Computed values

Crystal; Space group; Case; experimental value; Functional; Remark; Result
M'-LuTaO4; P2/c; -; -; DFT-r2SCAN; -; E_f -3.55 eV/atom
KTlCdSnTe4; I222; -; -; optB88-vdW; doubtful: it includes the strain energy of another functional's geometry; E_f -0.50 eV/atom
In2GaPSb2 (11-20); P3m1; d_slab = 4.4 Å; -; DFT-PBEsol; -; E_surf 0.41 J m⁻²
PdNi2S4; I4_1/amd; substitutional cobalt on the nickel site, sublattice concentration 1/8; -; AM05; -; density of states within about 0.4 eV of the Fermi energy 0.509 states/eV per atom
Co2NiCu2 (110); I4mm; d_slab = 6.9 Å; -; DFT-r2SCAN; doubtful: it includes the strain energy of another functional's geometry; E_surf 2.14 J m⁻²
RhCo2NiAg2; P1; -; -; HSE12s; doubtful: the cells may be in different spin or electronic states, so their differences needn't come from the stated change; largest local magnetic moment (spin contribution) 2.475 μ_B
α-TiCl3; R-3; sheet, 2 layers; -; r²SCAN+rVV10; -; ionization potential 5.62 eV
CuHfP2; P4/nmm; -; -; DFT-r2SCAN; -; "a-axis lattice constant 3.569 Å; cell parameter along the c axis 9.283 Å; mass density 8.538 g/cc; average distance from each atom to its closest neighbor 2.509 Å; shortest interatomic contact 2.417 Å"
La2OsFeSi4; Pm; -; -; DFT-r2SCAN; -; "a-axis lattice constant 4.251 Å; lattice parameter b 4.111 Å; cell parameter along the c axis 8.822 Å; mass density 7.061 g/cc; average distance from each atom to its closest neighbor 2.557 Å; average distance d_avg from Os to the 4 nearest atoms 2.346 Å"
Sc6InN7; R-3; neutral scandium vacancy, supercell size: 28 atoms; -; DFT-r2SCAN; doubtful: the moment doesn't fit the electron count, so bands are partly filled on this k-mesh; "net spin magnetization integrated over the cell 1.868 μ_B; largest local magnetic moment (spin contribution) 0.395 μ_B"
GaAl4P4As (010); Cm; d_slab = 3.9 Å; -; LAK; -; electron affinity (EA) 3.54 eV
CsI4; P21/c; (001) surface, 5.1 Å film; -; DFT-r2SCAN; -; theoretical band-gap energy 2.18 eV
antifluorite Mg2Ge; Fm-3m; -; a = 6.392 Å (fluorite type (C1)), density = 3.09 g/cm³ (cubic); DFT-r2SCAN; -; "a-axis lattice constant 6.367 Å; mass density 3.120 g/cc; average distance from each atom to its closest neighbor 2.757 Å; average distance d_avg from Mg to the 4 nearest atoms 2.757 Å"
Hf2CN4; P-3m1; (11-20) surface, 5.3 Å film; -; DFT-r2SCAN; -; theoretical band-gap energy 1.89 eV
CoTeO3 (001); Pnma; d_slab = 10.5 Å; -; PBEsol+DMFT; not the ground state; theoretical band-gap energy 3.55 eV
La3Pd2Sn4; C2/m; (010) surface, 4.7 Å film; -; SOGGA; -; density of states within about 0.2 eV of the Fermi energy 0.596 states/eV per atom
LaZnAl (100); Imm2; d_slab = 6.9 Å; -; r²SCAN+D4; -; density of states within about 0.2 eV of the Fermi energy 0.768 states/eV per atom
BaMg4Ge2Si; P4/mmm; -; -; r²SCAN+SOC; -; density of states within about 0.4 eV of the Fermi energy 0.145 states/eV per atom
HfSeH2; R-3m; -; -; rVV10; -; minimum optical phonon frequency ω_min at the Γ point (imaginary modes negative) 41.02 cm-1
La3BiO6; R-3; substitutional phosphorus on the oxygen site (site 2 of 2), sublattice concentration 1/24; -; DFT-HSE06; -; substitution energy E_sub 4.94 eV
CaAuBi2; P4/nmm; (101) surface, 12.6 Å film; -; r²SCAN+SOC; -; E_surf 0.41 J m⁻²
Ba2ScRuO6; Fm-3m; La substituting for Ba, 1 in 6; -; optPBE-vdW; not the ground state; "density of states within about 0.4 eV of the Fermi energy 0.374 states/eV per atom; spin polarization ratio near the Fermi energy -16.54 %; net spin magnetization integrated over the cell 5.447 μ_B; largest local magnetic moment (spin contribution) 1.611 μ_B"
Ba3NiO4; R-3c; substitutional arsenic on the nickel site, sublattice concentration 1/4; -; DFT-r2SCAN; -; "net spin magnetization integrated over the cell 5 μ_B; largest local magnetic moment (spin contribution) 1.305 μ_B"
Ba2La2CoTe2O12; R-3; -; ordered moment = 0.63 μB (for Co, 1.6 K, powder neutron diffraction); DFT-r2SCAN; -; "elastic stiffness coefficient c44 49.98 GPa; largest local magnetic moment (spin contribution) 2.635 μ_B; Poisson's ratio (Voigt–Reuss–Hill average) 0.295; vL (polycrystal) 5.130 km s⁻¹; vt (polycrystal) 2.767 km s⁻¹; θD from elastic constants 383.8 K"